Calculated properties

With DFT (PBEsol), we obtain for ordered LiTa0.5Nb0.5O3 in Fm-3m (remark: without LO-TO splitting) a highest Γ-point phonon frequency of 977 1/cm. With HSE06@PBE, we obtain for BeCdSeS in Pmm2 a calculated energy band gap of 2.52 eV. With optB88-vdW, we obtain for Mo in P6_3/mmc a mean density of states in a window of roughly ±0.2 eV centred on EF of 1.313 states/eV per atom and an average Fermi velocity of 5.272 10⁵ m/s. Calculations on Mn5PtNi4 in P4/mmm with DFT-LDA yield a magnetization M of 2.09 μ_B/atom. With LDA (VWN), we obtain for fluorite-type CoSi2 in Fm-3m (+3% uniaxial strain parallel to [111]) a calculated energy band gap of 0.00 eV. Calculations on Mn2SeSO8 in Amm2 with DFT (PBEsol) yield a density of 3.861 g cm⁻³, a mean distance to the closest neighbouring atom of 1.656 angstrom, a lattice parameter along the a axis of 6.748 angstrom, a cell length b of 5.442 angstrom, a cell length c of 8.173 angstrom and a mean Mn-site bond distance (CN = 6) of 2.170 angstrom. With PBE+D3(BJ), we obtain for 2H-SnS2 in P-3m1 (at 3 GPa) an atomic volume of 20.9 A^3/atom. With DFT (PBEsol), we obtain for Pb2HfTiO6 in Pmm2 a calculated Eg^dir of 2.247 eV. Calculations on lanthanum aluminum oxide (La3AlO6) in Cm with DFT (PBEsol) yield a CBM effective mass of 0.66 m₀. With MS2, we obtain for rhombohedral AgBiSe2 in R-3m a calculated Eg^dir of 0.887 eV. Calculations on intermetallic La3GdPt4Bi4 in P-43m (+1.5% uniaxial strain parallel to [001]) with r2SCAN meta-GGA yield a maximum spin magnetic moment on a single atom of 7.055 Bohr magnetons. With DFT-LDA, we obtain for ordered HTa0.5Nb0.5O3 in R-3 a harmonic mean of the directional hole effective masses of 0.739 m₀. Calculations on cesium barium lead bromide (Cs2BaPbBr6) in P4/mmm with DFT-LDA (remark: doubtful: it includes the strain energy of another functional's geometry) yield an E_form of -1.82 eV atom⁻¹. With HSE06@PBE, we obtain for calcium magnesium antimonide (CaMg2Sb2) in P-3m1 a calculated energy band gap of 1.33 eV. With rev-vdW-DF2, we obtain for TaMoSe2Te2 in P3m1 (+2.4% biaxial strain in (0001), no Poisson relaxation) a calculated energy band gap of 0.00 eV. With DFT (PBEsol), we obtain for ordered Hf0.5Ti0.5O2 in I4_1md (+2.25% biaxial strain in (001), no Poisson relaxation) a CBM effective mass of 1.30 m₀. With PET-OMat-S (machine-learned potential), we obtain for silver oxide (AgO) in P4_2/mmc (+1.5% isotropic strain within the (001) plane) an E_strained − E_unstrained of 1.640 meV per atom and a direction-averaged in-plane stress σip (positive for tension) of 1.146 GPa. Calculations on intermetallic WSn2 in P6_222 with r2SCAN meta-GGA yield an atomic volume of 19.4 A^3/atom. Calculations on Sb2Se3 in Pnma (-4.5% uniaxial strain parallel to [001]) with PBE+D3(BJ) yield a harmonic mean of the directional hole effective masses of 0.335 m₀, an E_strained − E_unstrained of 8.452 meV per atom and a uniaxial stress (+ tensile, − compressive) of -2.236 GPa. Calculations on tantalum sulfide (Ta2S5) in I4/mmm with revPBE (remark: doubtful: it includes the strain energy of another functional's geometry) yield an E_form of -0.50 eV atom⁻¹. Calculations on α-cristobalite SiO2 in P41212 with BKS (force field) yield an atomic volume of 13.2 A^3/atom. Measurements on SiO2 (P41212) find a volume of 14.36 Å³/atom (301 K, diffraction). With SevenNet-0 (machine-learned potential), we obtain for CSiGe in Cm (remark: doubtful: it relaxed to a cell whose proportions differ from the given one's by over 8%) an atomic volume of 14.3 A^3/atom. With PBE+D3(BJ), we obtain for 1T-NiTe2 in P-3m1 (-1% isotropic strain within the (0001) plane) an atomic volume of 21.5 A^3/atom. Experiment gives unstrained NiTe2 (P-3m1) a volume of 22.94 Å³/atom (diffraction). Calculations on Mg2InAl3O8 in Cm (-0.8% biaxial strain in the (100) plane) with DFT (PBEsol) yield a harmonic mean of the directional hole effective masses of 3.594 m₀, an E_strained − E_unstrained of 1.599 meV per atom and a direction-averaged in-plane stress σip (positive for tension) of -2.835 GPa.